{"compound": "2H-silver", "method": "HSE06", "c33 [GPa]": 143.6, "c44 [GPa]": 21.61, "isotropic Poisson ratio (VRH)": 0.359, "aggregate compressional wave velocity VP [km s⁻¹]": 3.516, "shear sound speed (polycrystalline) [km s⁻¹]": 1.649, "ΘD (elastic) [K]": 211.9, "measured": "Ag (3-layer polytype, Fm-3m): Debye temperature 215 K (calorimetric, fitted where Cm = half of 3R); Ag (Fm-3m): longitudinal speed of sound 3.6 km/s (approximate), transverse speed of sound 1.59 km/s (polycrystal, 293 K); Ag (fcc, Fm-3m): Poisson's ratio 0.38"}
{"compound": "Rb4CuAgP2", "space_group": "Amm2", "system": "2 + 2 superlattice", "method": "MS-B86bl", "remark": "doubtful: it includes the strain energy of another functional's geometry", "formation enthalpy [eV/atom]": -0.27}
{"compound": "Ag8InSbBi2", "space_group": "P-4m2", "system": "1 + 1 superlattice", "method": "HSE06", "calculated VBM–CBM gap [eV]": 0.00}
{"compound": "Pd3In", "space_group": "Pm-3m", "method": "PBEsol", "mean atomic volume [Å^3/atom]": 15.6}
{"compound": "MnIr3", "space_group": "P63/mmc", "method": "PBEsol", "remark": "not the ground state", "electronic DOS in a window of about ±0.4 eV centered on the Fermi energy [states/eV per atom]": 1.034, "spin polarization near EF [%]": 40.87, "largest local spin magnetic moment μ_spin [μB]": 1.947}
{"compound": "BaAg2Ge2", "space_group": "I4/mmm", "method": "PBEsol", "mean atomic volume [Å^3/atom]": 22.1, "measured": "volume 22.42 Å³/atom (diffraction)"}
{"compound": "Zn2GaMg", "space_group": "C2/m", "method": "MACE-MPA-0 (machine-learned potential)", "shear modulus (VRH average) [GPa]": 10.26, "E_VRH [GPa]": 28.90, "largest normal-mode wavenumber at the simulation cell's Brillouin-zone center [cm-1]": 249.5, "isotropic Poisson ratio (VRH)": 0.408, "aggregate compressional wave velocity VP [km s⁻¹]": 3.527, "shear sound speed (polycrystalline) [km s⁻¹]": 1.387}
{"compound": "TaFeNi2", "space_group": "P4/mmm", "method": "OFR2", "magnetic moment [μ_B/atom]": 0.22}
{"compound": "CaYSe2", "space_group": "P4/mmm", "method": "r2SCAN+SOC", "remark": "doubtful: it includes the strain energy of another functional's geometry", "formation enthalpy [eV/atom]": -2.16}
{"compound": "CrMoB", "space_group": "P4/nbm", "system": "2 + 2 superlattice", "method": "MACE-MPA-0 (machine-learned potential)", "shear modulus (VRH average) [GPa]": 140.9, "E_VRH [GPa]": 363.1, "isotropic Poisson ratio (VRH)": 0.288, "aggregate compressional wave velocity VP [km s⁻¹]": 7.592, "shear sound speed (polycrystalline) [km s⁻¹]": 4.140, "ΘD (elastic) [K]": 624.1}
{"compound": "MgCoPtSi2", "space_group": "Amm2", "system": "2 + 2 superlattice", "method": "M11-L", "electronic DOS in a window of about ±0.4 eV centered on the Fermi energy [states/eV per atom]": 0.423}
{"compound": "montroydite (mercuric oxide)", "method": "HSE06+D3(BJ)", "strong optical absorption onset E_onset at 10 μm⁻¹ [eV]": 3.550, "reflectance (589 nm) [%]": 17.45, "589 nm refractive index": 2.435, "589 nm extinction coefficient": 0.000, "193 nm refractive index": 2.175, "193 nm extinction coefficient": 1.336, "measured": "refractive index 2.5 (montroydite, orthorhombic, at 589 nm, single value)"}
{"compound": "TaNbS4", "space_group": "P-6m2", "system": "3 + 3 superlattice", "method": "HSE06+D3(BJ)", "calculated VBM–CBM gap [eV]": 0.00}
{"compound": "CaZnBiH", "space_group": "P3m1", "method": "PET-OMAD-S+D3(BJ) (machine-learned potential)", "K0 [GPa]": 50}
{"compound": "AlB2-type lutetium diboride", "method": "SevenNet-0 (machine-learned potential)", "formation enthalpy [eV/atom]": -0.73}
{"compound": "Ti6MoFe", "space_group": "Pm-3", "method": "HSE06", "calculated VBM–CBM gap [eV]": 0.00}
{"compound": "LaCmBr3Cl3", "space_group": "P-6", "system": "1 + 1 superlattice", "method": "r2SCAN", "remark": "doubtful", "mh* (harmonic average over directions) [mₑ]": 1.985}
{"compound": "GaInSeS", "space_group": "P3m1", "method": "SevenNet-0+D3(BJ) (machine-learned potential)", "formation enthalpy [eV/atom]": -0.58}
{"compound": "Cu2InAlS2TeSe", "space_group": "P1", "system": "3 + 3 superlattice", "method": "CAM-B3LYP", "calculated VBM–CBM gap [eV]": 4.38}
{"compound": "WPtPd", "space_group": "Imm2", "method": "MACE-MPA-0 (machine-learned potential)", "ΘD (elastic) [K]": 367.0}
{"compound": "Ba2ScBiN6", "space_group": "P4/mmm", "system": "2 + 2 superlattice", "method": "HSE06", "formation enthalpy [eV/atom]": 0.79}
{"compound": "LiCoIrSi", "space_group": "F-43m", "system": "1 + 1 superlattice", "method": "LDA (VWN)", "electronic DOS in a window of about ±0.4 eV centered on the Fermi energy [states/eV per atom]": 0.588}
{"compound": "BaSrCoGe", "space_group": "Pm", "system": "2 + 2 superlattice", "method": "r2SCAN", "mean atomic volume [Å^3/atom]": 33.0}
{"compound": "Mn3Co", "space_group": "P-6m2", "method": "MACE-MPA-0 (machine-learned potential)", "mean atomic volume [Å^3/atom]": 10.7}